When Sn2Au5 [No. 123] is calculated with M06-SX, the electronic DOS in a window of about ±0.2 eV centered on the Fermi energy is 0.236 states/eV per atom. When SnInCu2Au2 [No. 107] is calculated with HISS, the calculated E_g is 0.00 eV. We ran r²SCAN on TiWCu2Ge4 [P4mm] (remark: doubtful) and found that its room-temperature resistivity is 129.8 μΩ cm. When ScHfRuFe [F-43m] is calculated with PBEsol, the bulk modulus is 172 GPa. We ran HSE12s on Ga7InP8 [No. 160] and found that its calculated E_g is 1.91 eV. When wurtzite ZnSe [P63mc] (+1% uniaxial strain along [1-100]) is calculated with HSEsol, the calculated E_g is 2.28 eV. In experiments on unstrained ZnSe (wurtzite, P63mc), the band gap is 2.8 eV. We ran PBEsol on Pd3B2 [R-3c] and found that its C33 is 243.8 GPa, its C44 is 112.0 GPa, its VRH Poisson's ratio is 0.356, its longitudinal sound speed in the polycrystalline material is 5.419 km s⁻¹, its transverse elastic wave velocity in the polycrystal is 2.564 km s⁻¹ and its elastic Debye temperature θ_D is 378.8 K. When Zr2SSe2Te [No. 6] is calculated with LDA, the formation energy is -1.32 eV atom⁻¹. We ran LAK on wurtzite indium arsenide [No. 186] (-0.8% uniaxial strain along [0001]) and found that its mean atomic volume is 29.9 Å³/atom. In experiments on unstrained InAs (F-43m), the volume is 27.79 Å³/atom (diffraction). We ran LDA+U on La2CCl2 [No. 164] and found that its harmonic mean of the directional hole effective masses is 1.988 m_0. When Y2CdSiO6 [No. 148] is calculated with EV93 (remark: doubtful), the harmonic mean of the directional hole effective masses is 2.319 m_0. When cubic SnRuMn2 [No. 216] is calculated with PBEsol (remark: doubtful), the electronic DOS in a window of about ±0.2 eV centered on the Fermi energy is 0.558 states/eV per atom, the mean Fermi speed is 1.883 10⁵ m/s, the degree of spin polarisation around E_F is 84.21 % and the max. atomic spin moment m_s is 3.177 Bohr magnetons.